Computed values

According to PET-MAD-S 1.6 (machine-learned potential), Ta2TiNb12 intermetallic in I4/m (uniaxial [001] strain of -0.75%) has an E_strained − E_unstrained of 0.217 meV/atom and a tension-positive uniaxial stress of -0.495 GPa.
At the r2SCAN+D4 level, BiGa4P3 in I-42m (remark: doubtful: it includes the strain energy of another functional's geometry) shows a formation energy from the elements of -0.32 eV per atom.
At the GLLB-SC level, InAl5As3P3 in P3m1 (-2.25% uniaxial strain along [11-20]) shows a CBM effective mass of 0.34 mₑ.
According to PET-OMat-S (machine-learned potential), AsTeU in I4/mmm has an average volume per atom of 24.9 Å³ per atom. Experimentally, it has a volume of 24.74 Å³/atom (diffraction).
According to vdW-DF3-opt2, AlCNNb in P-6m2 has a formation energy from the elements of -0.71 eV per atom.
According to evGW0@PBEsol, Al8N2AsP3Sb2 in C2 has a calculated direct band gap of 1.512 eV and a median of the optical transition energies of 5.008 eV.
According to ωB97X, the rubidium lithium aluminum hydride RbLi3Al4H4 in Pm has a calculated band gap Eg of 4.11 eV.
At the DFT (r2SCAN) level, cubic lanthanum aluminium oxide ((001) in-plane biaxial strain of +2%, no out-of-plane cell relaxation) shows an E_strained − E_unstrained of 12.23 meV/atom and a ⟨σ∥⟩ (tension positive) of 9.001 GPa.
According to SOGGA11, YNiCuZn intermetallic in R3m (uniaxial [11-20] strain of +1%) has an average volume per atom of 18.6 Å³ per atom.
According to rev-vdW-DF2, 1T-hafnium(IV) sulfide in P-3m1 (uniaxially strained by +2% along [0001], zero transverse strain) has a CBM effective mass of 0.56 mₑ.
At the rVV10 level, the titanium germanide TiGe3 in Cmcm shows a density of states within about 0.2 eV of the Fermi energy of 0.440 states/eV per atom.
According to DFT (r2SCAN), Cd7S3Te4 in R3m has an average volume per atom of 30.9 Å³ per atom.
According to DFT (r2SCAN), the lanthanum silver silicide LaAg6Si2 in P4/mmm has a bulk modulus K of 97 GPa.
At the SG4 level, Ti6AgAu intermetallic in Pm-3 shows a density of states within about 0.2 eV of the Fermi energy of 1.066 states/eV per atom.
At the LDA+SOC level, an isolated sheet of Ga2SSe shows a reciprocal of the direction-averaged inverse hole effective mass of 3.011 mₑ.
At the DFT (PBEsol) level, WCu3 intermetallic in Fm-3m ((001) in-plane biaxial strain of -3.6%, no out-of-plane cell relaxation) shows a density of states within about 0.2 eV of the Fermi energy of 0.539 states/eV per atom, an average Fermi velocity of 3.666 10⁵ m/s, an E_strained − E_unstrained of 49.50 meV/atom and a ⟨σ∥⟩ (tension positive) of -18.89 GPa.
According to AM05, Cd2SeTe3Zn2 in P-4m2 (remark: doubtful: it includes the strain energy of another functional's geometry) has a formation energy from the elements of -0.35 eV per atom.
According to BEEF-vdW, the molybdenum telluride Mo3Te4 in R-3 ((11-20) plane strained biaxially by -0.8%) has a calculated band gap Eg of 0.00 eV. Experiment gives unstrained Mo3Te4 (hR15, R-3) a band gap of 0 eV (a metal, no gap).
At the DFT-LDA level, CaCl6CsSb in P312 ((0001) plane strained biaxially by +1%) (remark: doubtful: it relaxed to a cell whose proportions differ from the given one's by over 8%) shows an E_strained − E_unstrained of 0.789 meV/atom and a ⟨σ∥⟩ (tension positive) of 0.392 GPa.
At the DFT (r2SCAN) level, AlGaSSeTe in P1 ((100) in-plane biaxial strain of -1.5%, no out-of-plane cell relaxation) shows a calculated band gap Eg of 2.38 eV.
At the hybrid DFT (HSE06) level, the gallium indium nitride GaIn3N4 in Imm2 shows a calculated band gap Eg of 1.01 eV.
According to DFT (PBEsol), Rb2Cd2PAs in P3m1 (remark: without LO-TO splitting) has a highest-frequency Γ mode without LO–TO splitting of 238 1/cm.
At the DFT (PBEsol) level, the aluminum titanium nitride Al2TiN3 in Cmmm shows a θD^el of 1066 K.
According to DFT-LDA, In4BiS3 in I4/mmm has a density of states within about 0.2 eV of the Fermi energy of 0.374 states/eV per atom.
At the DFT (r2SCAN) level, the thallium copper zirconium selenide Tl2Cu2ZrSe4 in C2/m ((001) plane strained biaxially by -1%) shows an average volume per atom of 23.4 Å³ per atom.
According to hybrid DFT (HSE06), the nickel gallium tin antimonide Ni4GaSn2Sb in I4/mmm has a formation energy from the elements of 0.06 eV per atom.
According to rVV10, C4H3N3 in Pc has an average volume per atom of 10.4 Å³ per atom. In the lab, it shows a volume of 10.74 Å³/atom (158 K, diffraction).
According to r2SCAN+rVV10, O2P2Pt in R-3m has a density of states within about 0.2 eV of the Fermi energy of 0.225 states/eV per atom.
At the DFT (r2SCAN) level, W4NiGaS8 in F-43m shows a longitudinal wave velocity of the polycrystalline aggregate of 5.085 km/s, a speed of sound (shear waves, polycrystal) of 2.392 km/s and a θD^el of 310.2 K.
According to rSCAN, Pd2Si (dipalladium silicide) in P63/mmc has an average volume per atom of 14.1 Å³ per atom. As measured, Pd2Si (P-62m) has a volume of 13.94 Å³/atom (diffraction).
At the TM level, ZrRuFeAl intermetallic in F-43m shows a formation energy from the elements of -0.45 eV per atom.
According to PBEsol+DMFT, TiPt3S3Te4Se in Cm has a largest persistent d-electron local moment in the paramagnet of 0.040 μB, a largest instantaneous d-shell magnetic moment of 1.508 μB and a quasiparticle mass enhancement factor m*/mb of 1.018.